{"compound": "CoCu", "space_group": "P-6m2, no. 187", "system": "(11-20)-oriented surface, 6.1 Å thick layer", "method": "RPBE", "net spin moment [μ_B/atom]": 0.8}
{"compound": "Fe5Ni", "space_group": "R-3m, no. 166", "system": "(11-20)-oriented surface, 5.8 Å thick layer", "method": "GGA-PBE", "net spin moment [μ_B/atom]": 2.5}
{"compound": "Al3Co", "space_group": "R-3m, no. 166", "method": "DFT-LDA", "net spin moment [μ_B/atom]": 0.1}
{"compound": "CoIrRu", "space_group": "P3m1, no. 156", "method": "DFT-LDA", "remark": "doubtful", "net spin moment [μ_B/atom]": 0.4}
{"compound": "Co2B", "space_group": "I4/mcm", "method": "DFT-LDA", "net spin moment [μ_B/atom]": 0.7, "observed": "saturation moment per atom = 0.5222 μB (single crystal, easy-axis spontaneous magnetization from Arrott-Belov plots)"}
{"compound": "CoCu2", "space_group": "I4/mmm", "system": "(110) surface, 3.5 Å film", "method": "r²SCAN", "net spin moment [μ_B/atom]": 0.6}
{"compound": "Na2LiNi3O6", "space_group": "P-1", "system": "(001) surface, 12.4 Å film", "method": "GGA-PBEsol", "net spin moment [μ_B/atom]": 0.2}
{"compound": "K2NiF4-type MnO4Sr2", "method": "AM05", "remark": "not the ground state", "net spin moment [μ_B/atom]": 0.4}
{"compound": "HfTaTiRuO8", "space_group": "P-1", "method": "HSE", "net spin moment [μ_B/atom]": 0.1}
{"compound": "NbO8TaTiV", "space_group": "Cm, no. 8", "method": "DFT-LDA", "net spin moment [μ_B/atom]": 0.2}
{"compound": "Fe2CoNi", "space_group": "Cm", "system": "(010) surface, 7.5 Å film", "method": "r²SCAN+rVV10", "net spin moment [μ_B/atom]": 2.1}
{"compound": "CdMnSe2", "space_group": "R3m, no. 160", "system": "(11-20)-oriented surface, 6.4 Å thick layer", "method": "GGA-PBE", "net spin moment [μ_B/atom]": 1.2}
{"compound": "tetragonal rutile O2V", "system": "(100)-oriented surface, 4.5 Å thick layer", "method": "DFT-LDA", "net spin moment [μ_B/atom]": 0.3}
{"compound": "CrCuS2", "space_group": "R3m, no. 160", "system": "(11-20)-oriented surface, 6.9 Å thick layer", "method": "HSEsol", "net spin moment [μ_B/atom]": 0.8}
{"compound": "Cu2F5Li", "space_group": "Cmcm, no. 63", "method": "revPBE", "net spin moment [μ_B/atom]": 0.2}
{"compound": "Au4V", "space_group": "I4/m, no. 87", "system": "(110)-oriented surface, 4.6 Å thick layer", "method": "rSCAN", "net spin moment [μ_B/atom]": 0.5}